DFT results

| Formula | Space group | Functional | Volume per atom [Å³ per atom] | measured |
|---|---|---|---|---|
| CdGa2GeAs4 | I-42m | PBE0-1/3 | 23.8 | - |
| NaBe4As3 | R-3m | rVV10 | 16.4 | - |
| Be2Zn3CdS4Te2 | P1 | PET-MAD-S 1.6+D3(BJ) (machine-learned potential) | 20.8 | - |
| SrSnO3 (strontium stannate) | Imma | DFT-r2SCAN | 13.3 | SrSnO3 (Pnma): volume 13.07 Å³/atom (diffraction) |